DFT results

MS2 run on LaAuSb2 in P4/nmm, No. 129 finished: bulk elastic modulus = 73 GPa
revTPSS run on α-GeTe finished: bulk elastic modulus = 37 GPa [experimental value: bulk modulus 36.7 GPa (resonant ultrasound spectroscopy at room temperature)]